Computed values

LDA predicts that LaInSiSn (Pmmm, orthorhombic) (cell parameters taken from LaInGaSn) (remark: doubtful) has a ⟨vF⟩ of 6.832 10⁵ m/s.

LDA predicts that CsRbH2I4 (I422, tetragonal) has a conduction-band effective mass of 0.74 m0.

PBEsol predicts that mercury telluride (F-43m, cubic) (-1.2% (001) biaxial strain) has a minimum optical phonon frequency ω_min at the Γ point (imaginary modes negative) of 110.5 cm^-1, a Tr(κL)/3 at 300 K of 2.176 W/mK, a lattice contribution to the thermal conductivity normal to the c axis at 300 K of 2.140 W/mK, a c-axis phonon thermal conductivity κph at T = 300 K of 2.248 W/mK and a direction-averaged lattice contribution to the thermal conductivity at 300 K with every element isotopically pure of 2.187 W/mK. In experiments on HgTe (F-43m), the thermal conductivity is 2 W/(m K) (298 K, undoped). In experiments on unstrained HgTe (F-43m), the thermal conductivity is 0.02 W/(cm K), or 2 W/(m K). In experiments on unstrained HgTe (sphalerite, F-43m), the thermal conductivity is 2 W/(m K) (300 K).

r2SCAN gives Ba3P2O2Se6 (P-3m1, trigonal) (-1.5% (0001) biaxial strain) a relative change in the (0001) interplanar spacing of 0.751 %.

LDA predicts that ScIr2NiB (P4/mmm, tetragonal) has a V/N of 12.9 A^3/atom.

r2SCAN gives HfTa2W3 (Amm2, orthorhombic) a V/N of 17.3 A^3/atom.

HSE06 gives BeGeN2 (I-42d, tetragonal) (+0.8% (100) biaxial strain) a computed minimum direct energy gap of 4.522 eV. As measured, unstrained BeGeN2 (Pmc21) has a band gap of 4.9 eV (powder, diffuse reflectance).

MS-B86bl predicts that Ca3LaFe4C4 (I4mm, tetragonal) (-0.5% (100) biaxial strain) has an electronic DOS in a window of about ±0.4 eV centered on the Fermi energy of 0.722 states/eV per atom.

BLYP gives ZrTiPd (P4/nmm, tetragonal) a V/N of 19.0 A^3/atom.

r2SCAN+rVV10+SOC gives Cd3Hg5S6Se2 (P3m1, trigonal) an enthalpy of formation of -0.46 eV per atom.

rev-vdW-DF2 gives BaSrAuO2I (C2/m, monoclinic) a computed electronic band gap of 2.20 eV.

PET-MAD-S 1.6 (machine-learned potential) gives TaIr2Cu (I4/mmm) (+1.6% biaxial strain in the (001) plane) an energy difference ΔE with respect to the unstrained lattice of 5.160 meV atom⁻¹ and a mean in-plane stress σ∥ (positive = tensile) of 3.747 GPa.